Simulation summary

formula & symmetry & case & functional & theoretical bandgap energy [eV] & experimental value \\
\hline
PtIrNi & P3m1 & - & r2SCAN+rVV10 & 0.00 & - \\
GaAg₂NaCl₆ & No. 146 & - & HSE06 & 3.43 & - \\
Nb2Co3Cu & R-3m & -2% biaxial strain in the (10-10) plane & HSE06 & 0.00 & - \\
Hg₂Zn₃MgTe₆ & No. 5 & +0.8% biaxial strain parallel to (001) & HSE06 & 1.41 & - \\
HfAgScTe₄ & No. 74 & - & PBEsol & 0.00 & - \\
ordered Hg₀.₂₅Mg₀.₇₅S₀.₇₅Te₀.₂₅ & No. 160 & - & PBEsol+D3 & 0.28 & - \\
Sc₂AsSe & No. 59 & - & TPSS & 0.00 & - \\
Ga3Sb2 & R-3m & - & HSE06 & 0.00 & - \\
Bi₂Li₆SC₄O₁₆ & No. 203 & - & HSE06 & 0.00 & - \\
AgCuCo₆ & No. 25 & pressure: 10 GPa & r2SCAN+rVV10 & 0.00 & - \\
Bi₂CaLi₂Na₂ & No. 166 & - & vdW-DF-C09 & 0.48 & - \\
chromium sulfide chloride (CrSCl) & No. 59 & - & TASK & 0.56 & - \\
cadmium germanium phosphide (CdGeP₂) & No. 115 & with the lattice vectors of CdSnP₂ & PBEsol & 0.00 & unstrained CdGeP2 (chalcopyrite, I-42d): band gap = 1.72 eV \\
2H-aluminum nitride & - & shear strain of +3.38% between the [112̄0] and [11̄00] directions & HISS & 6.76 & unstrained AlN (wurtzite, P63mc): band gap = 6.2 eV (298 K) \\
Sr₂CdO₃ & No. 15 & - & DD-RSH-CAM+SOC & 4.36 & - \\
SrBaLiO₆At & No. 216 & - & HSE06 & 2.72 & - \\
double perovskite Ba₂NaO₆I & - & - & HSE06 & 4.56 & - \\
AsSe & P21/c & +2% uniaxial strain along [010], other dimensions held & SCAN0 & 2.66 & unstrained AsSe (amorphous): optical gap = 2.0 eV (approximate) \\
IrAl8 & I4/mmm & - & GAM & 0.00 & - \\
gadolinium trihydride (GdH₃) & No. 194 & +2% biaxial strain parallel to (0001) & r2SCAN & 0.00 & GdH3 (P-3c1): optical gap = 2.55 eV (at an unstated temperature, by optical transmission, on a film) \\
V4ZnAlC2 & P-6m2 & +2% uniaxial strain along [1-100] & r2SCAN+D3(BJ) & 0.00 & - \\
cesium niobate (CsNbO₃) & No. 160 & - & r2SCAN & 3.60 & - \\
Ni₂Mg & No. 62 & with the lattice vectors of MgPd₂ & HISS & 0.00 & - \\
Mo₄Nb₂W & No. 160 & - & r2SCAN & 0.00 & - \\
W₈Ni & No. 139 & - & PBEsol & 0.00 & - \\
IrAsTe & No. 31 & - & LDA & 0.00 & - \\
La2Au4Zn2AlGa & C222 & - & PBEsol & 0.00 & - \\
CdCuHf & No. 189 & - & r2SCAN & 0.00 & - \\
ordered Hg₀.₃₇₅Zn₀.₆₂₅S₀.₇₅Se₀.₂₅ & No. 156 & -1.6% biaxial strain parallel to (0001) & HSE06 & 0.58 & - \\
Pd₁₅Nb₂HfSi₃ & No. 65 & +0.8% [010] uniaxial strain & HSE06 & 0.00 & - \\
USi3 & Pm-3m & +1% biaxial strain in the (001) plane & PBEsol & 0.00 & unstrained USi3 (cubic, Pm-3m): band gap = 0 eV (metallic, no gap) \\
ordered Pt₂AgSe₁.₅S₁.₅ & No. 156 & - & HSE03 & 0.72 & - \\